At the HSE12s level, gallium telluride (Ga2Te5) (Cmc21, No. 36) shows a computed smallest direct gap of 1.393 eV. Experimentally, Ga2Te5 (I4/m) has a smallest direct gap of 1.36 eV (film, optical absorption corrected for scattering). According to PBEsol+D3(BJ), a slab model of the (10-10) surface of Mg5Cu intermetallic (about 9 Å thick ({11-20} on the underlying hexagonal axes), with In for the outermost Mg) has a D(E) averaged from about 0.2 eV below to about 0.2 eV above EF of 0.431 states/eV per atom. According to LDA, Hg_{Zn} (next to 3 S and 1 Te) in ordered ZnS0.25Se0.25Te0.5 (R3m, No. 160) (1 in 16) (remark: doubtful: it includes the strain energy of another functional's geometry) has a substitutional energy of 0.73 eV. At the HSE level, the (100) surface of WMoC2 (Imm2) (5.8 Å film) (remark: doubtful: it includes the strain energy of another functional's geometry) shows a surface energy of 4.01 J m-2. At the BEEF-vdW level, a (001)-oriented surface of calcium tungsten oxide (Ca2WO5) (C2, No. 5) (16.1 Å film) (remark: doubtful: it includes the strain energy of another functional's geometry) shows a surface energy of 0.68 J m-2. According to r²SCAN, Y6Pd3In22Sn2 (P1) (close pair) has a shortest Sn–Sn distance of 3.366 Å. According to AM05, P_{C} (3-fold site) in yttrium chromium carbide (Y2Cr2C3) (C2/m, No. 12) (1 in 12) has a D(E) averaged from about 0.4 eV below to about 0.4 eV above EF of 0.639 states/eV per atom. At the HSE level, neutral v_{Ge} (site 3 of 3) in Si2CGe (Pmm2, No. 25) (48-atom cell, from the pure elements) (remark: doubtful: it includes the strain energy of another functional's geometry) shows a formation energy E_f of 0.35 eV. According to r2SCAN+SOC, ordered Ta0.8Nb0.2 (001) (I4/m, No. 87) (9.8 Å film) has a D(E) averaged from about 0.2 eV below to about 0.2 eV above EF of 0.807 states/eV per atom. According to GGA-PBEsol, chromium titanium hafnium nitride (CrTiHfN3) (P3m1, No. 156) (remark: not the ground state) has a bulk modulus B of 278 GPa. At the PET-OMAD-S (machine-learned potential) level, neutral Pb_{Se} (site 2 of 2) in ordered PbS0.625Se0.375 (P-1, No. 2) (32-atom cell, from the pure elements) shows a formation energy E_f of 2.51 eV. At the HSE level, ordered Ba0.5Sr0.5Te (110) (P4/mmm, No. 123) (17.0 Å film) shows a surface energy of 0.26 J m-2. According to WC, Sb_{Co} in C15 NbCo2 (Fd-3m, No. 227) (25% Sb) has a D(E) averaged from about 0.4 eV below to about 0.4 eV above EF of 1.310 states/eV per atom. At the GGA-PBEsol level, Ta_{Ag} in φ-AgIn2 (1 in 8) shows a D(E) averaged from about 0.4 eV below to about 0.4 eV above EF of 0.463 states/eV per atom. At the r2SCAN+D3(BJ) level, a (0001)-oriented surface of strontium iridium nitride (Sr3IrN3) (P63/m, No. 176) (13.1 Å film) shows a D(E) averaged from about 0.2 eV below to about 0.2 eV above EF of 0.808 states/eV per atom. According to GGA-PBEsol, the (010) surface of SrRh2Bi2 (P21/m) (4.7 Å film) has a surface energy of 0.61 J m-2. According to vdW-DF-cx, calcium tungsten oxide (Ca3WO6) (R-3, No. 148) has a computed largest energy gap near the Fermi level of 3.425 eV and a computed HOMO-LUMO energy gap ΔEHL of 3.425 eV. In experiments on Ca3WO6 (P21/c), the band gap is 3.6 eV (powder, diffuse reflectance). At the HSE level, Sr_{K} (site 3 of 3) in potassium tantalum niobium oxide (K3TaNb2O9) (Pm, No. 6) (1 in 6) shows a computed largest energy gap near the Fermi level of 2.679 eV and a computed HOMO-LUMO energy gap ΔEHL of 0.000 eV. According to r²SCAN, a neutral Ca vacancy in CaAu3Al7 (R-3c) (44-atom cell) has an average outward breathing displacement of the defect's nearest neighbours of -0.011 Å and a max. displacement of host atoms of 0.044 Å. According to GGA-PBEsol, HfZr3Nb intermetallic (P-1, No. 2) has a lowest optical-branch frequency at the BZ center (negative for an imaginary mode) of 46.35 cm^-1. According to GGA-PBEsol, Sb substituting for Ge (5-fold site) in Na2Cu3Ge4O12 (P-1) (1 in 8) (remark: not the ground state) has a M_tot per cell of 5 μB and a maximum site-projected spin moment of 0.574 μB. According to LDA, a (101)-oriented surface of PdAg4Zn5 intermetallic (P4/mmm, No. 123) (12.1 Å film) (remark: doubtful: it includes the strain energy of another functional's geometry) has a surface energy of 1.83 J m-2. At the HSE level, a (010)-oriented surface of SrRh2Ga2 intermetallic (Fddd, No. 70) (5.2 Å film) shows a computed band-gap energy of 0.00 eV. According to r²SCAN, neutral Ga_{Sc} (next to 3 N) in Sc4Ga2CN (P-3m1, No. 164) (32-atom cell) has a D(E) averaged from about 0.4 eV below to about 0.4 eV above EF of 0.369 states/eV per atom. At the r²SCAN level, the (100) surface of RuCoNiAl (I-4m2) (7.2 Å film) (remark: doubtful) shows a work function of 4.50 eV. At the LDA level, TaPt4 intermetallic (I4/m, No. 87) (remark: doubtful: it includes the strain energy of another functional's geometry) shows a formation energy of -0.56 eV atom⁻¹. According to GGA-PBEsol, a (110)-oriented surface of Sc5RuAl4 intermetallic (P4/mmm, No. 123) (9.3 Å film) has a D(E) averaged from about 0.2 eV below to about 0.2 eV above EF of 0.640 states/eV per atom. At the HSE06+D3(BJ) level, I_{S} (site 1 of 2) in TaS2H (R3m, No. 160) (1 in 14) (remark: doubtful: it includes the strain energy of another functional's geometry) shows a substitutional energy of 2.38 eV. According to HSE, Fe4Ge (I4/m) (remark: doubtful: it includes the strain energy of another functional's geometry) has a formation energy of 0.02 eV atom⁻¹. At the GGA-PBEsol level, Ti_{Sc} in LaScZn4 intermetallic (F-43m, No. 216) (1 in 4) shows a D(E) averaged from about 0.4 eV below to about 0.4 eV above EF of 0.713 states/eV per atom, a spin polarisation near the Fermi level of 10.04 %, a M_tot per cell of 2.038 μB and a maximum site-projected spin moment of 1.363 μB. At the LDA level, indium gallium aluminum antimonide (InGa3Al3Sb7) (P1, No. 1) shows a computed largest energy gap near the Fermi level of 0.309 eV and a computed HOMO-LUMO energy gap ΔEHL of 0.309 eV. At the GGA-PBEsol level, a (11-20)-oriented surface of IrCo3Ni intermetallic (R3m, No. 160) (7.7 Å film) shows a net magnetization of 1.21 Bohr magnetons per atom.